Computed values

| crystal | space group | system | method | remark | magnetic moment [μB per atom] | experiment |
|---|---|---|---|---|---|---|
| vanadium ditelluride | #186 | 2 GPa | rev-vdW-DF2 | doubtful | 0.21 | - |
| Fe2YbGe2 | #139 | ferromagnetic order | DFT (LDA) | - | 0.61 | - |
| MnMg3O4 | #65 | - | DFT (r2SCAN) | - | 0.00 | - |
| Al3FeZr2 | #194 | - | DFT-PBEsol | not the ground state; doubtful | 0.10 | - |
| Ca2Co3As4 | P4mm | - | mBEEF | - | 0.11 | - |
| NiScO3 | #161 | - | HSE12s | - | 0.20 | - |
| FeCuAs2O6 | R3 | - | DFT-PBEsol | - | 0.30 | - |
| TaTiO4 | #13 | - | DFT (r2SCAN) | - | 0.17 | - |
| Ga3Co4Mo | #139 | - | rSCAN | - | 0.42 | - |
| NiPtCo5Fe7 | #99 | - | DFT-PBEsol | - | 2.04 | - |
| Co3N | P6322 | +1.6% biaxial strain in the (10-10) plane | DFT-PBEsol | - | 0.64 | - |
| IrPd6Fe | #123 | - | OFR2 | - | 0.43 | - |
| RuSr3O6 | #12 | uniaxial [100] strain of -1% | DFT-PBEsol | - | 0.20 | - |
| Fe7CaO12 | #204 | using the CaZn7O12 cell parameters | DFT (r2SCAN) | - | 1.40 | - |
| Ta5Fe4Co | P4/mmm | - | DFT (r2SCAN) | - | 0.58 | - |
| H4MnNBr3 | #173 | - | hybrid DFT (HSE06) | not the ground state | 0.56 | - |
| C4H12Br2CuN20 | #104 | - | r2SCAN+D3(BJ) | - | 0.03 | - |
| VLuPO | #51 | +2% (100) biaxial strain, out-of-plane dimension fixed | DFT (r2SCAN) | - | 0.00 | - |
| Pd9MoTa2 | #123 | +3.6% (001) biaxial strain, out-of-plane dimension fixed | DFT-PBEsol | doubtful | 0.34 | - |
| VWTa2Te8 | #156 | -1.6% (0001) biaxial strain | rev-vdW-DF2 | doubtful | 0.07 | - |
| Ni3Pt5Co2 | #12 | - | DFT-PBEsol | - | 0.78 | - |
| TaNbCo4 | P63mc | - | DFT-PBEsol | - | 0.15 | - |
| FeCuSbAsSe6 | R3 | - | DFT (r2SCAN) | - | 0.17 | - |
| Sn2Co2Ni | #51 | - | DFT (r2SCAN) | - | 0.22 | - |
| GaCr | #227 | using the CrAl cell parameters | WC | - | 0.00 | - |
| Pd5Fe3 | #123 | uniaxial [100] strain of -2.4% | DFT (r2SCAN) | - | 1.38 | - |
| Mg5Pd4Fe | P4/mmm | - | DFT-PBEsol | - | 0.22 | - |
| Pt6MnLi5 | #71 | ferromagnetic order | AM05 | - | 0.33 | - |
| Pt3Cr | #139 | using the CrAu3 cell parameters | DFT (r2SCAN) | - | 0.80 | unstrained Cr0.25Pt0.75 (Pm-3m): saturation moment per atom = 0.63 μB (spontaneous magnetization) |
| EuMg2 | P6/mmm | - | DFT (r2SCAN) | - | 2.51 | - |
| Ru5AgCo4 | #123 | uniaxial [100] strain of -2% | DFT-PBEsol | doubtful | 0.36 | - |
| CuPtFe | #44 | spiral magnetic structure, 120° turn angle | AM05 | - | 0.00 | - |